Q: What does r2SCAN+U give for Mn2VOF5 [P1]?
A: The formation energy from the elements is -2.85 eV atom⁻¹.

Task: estimate the HSE06 hybrid DFT result for Cs3Cu3As2 [R-3m, no. 166].
Answer: average volume per atom 31.2 Å3/atom

Task: estimate the r2SCAN meta-GGA result for manganese(III) oxide [I4/m, no. 87].
Answer: largest site-resolved magnetic moment 3.68 Bohr magnetons, saturation magnetisation μ_0M_s 0.00 T and lowest energy among non-FM spin configurations, referenced to FM -36 meV per magnetic atom
In experiments on Mn2O3 (Pbca), the ordered moment is 3.3 μB (for Mn, 2 K, neutron powder diffraction).

Task: estimate the HSE06 hybrid DFT result for Cs5I4Cl [P4/mmm, no. 123].
Answer: theoretical VBM–CBM gap 4.94 eV

Q: What does PBEsol+DMFT at 600 K, paramagnetic give for TiOF [Pmmn] (double counting: following, kelvin: 600)?
A: The band gap of the paramagnetic state from DMFT is 1.9 eV, the largest PM-state long-lived site magnetic moment along one axis calculated with DMFT is 1.0 Bohr magnetons and the highest DMFT-calculated instantaneous local moment along the quantization axis is 1.29 Bohr magnetons.

Q: What does r2SCAN+rVV10 give for zinc thioaluminate [Pc, no. 7]?
A: The volumetric mass density is 2.84 g/cm³ and the energy of cohesion is 4.26 eV atom⁻¹.
Experiment gives ZnAl2S4 (wurtzite, P63mc) a density of 2.727 g/cm³ (prepared at 1100 C, X-ray diffraction).

Q: What does r2SCAN+rVV10 give for K3BiBr6 [P21/c, no. 14]?
A: The shear modulus μ is 6 GPa and the Young's modulus is 15 GPa.

Task: estimate the DFT (PBE) result for LaB2C2 [I4/mcm].
Answer: average volume per atom 11.6 Å3/atom
Experimentally, LaB2C2 (P4/mbm) has a volume of 11.55 Å³/atom (diffraction).